Crystal & Symmetry & Method & G [GPa] & Modulus of elasticity [GPa] & experiment \\
\hline
Al2SbAs & Pmn21 & r²SCAN+rVV10 & 38 & 95 & - \\
NaSc30Se45 & C2/m & r²SCAN & 17 & 41 & - \\
SrBi$_{2}$O$_{6}$ & P$\bar{3}$1m, No. 162 & r²SCAN+rVV10 & 39 & 101 & - \\
TaSeS$_{2}$ & P2$_{1}$/m, No. 11 & r²SCAN+D4 & 32 & 80 & - \\
Cs$_{2}$SrSb$_{4}$O$_{12}$ & R$\bar{3}$, No. 148 & r²SCAN+rVV10 & 31 & 78 & - \\
GeIrO4 & Cmmm & r²SCAN & 117 & 306 & - \\
Mo$_{2}$AlC MAX phase & - & r²SCAN & 129 & 322 & - \\
BAs & P6$_{3}$mc, No. 186 & r²SCAN+rVV10 & 138 & 314 & BAs (cubic, F-43m): Young's modulus 388 GPa (single crystal); BAs (zinc blende, F-43m): shear modulus 128 GPa (single crystal, from measured elastic constants) \\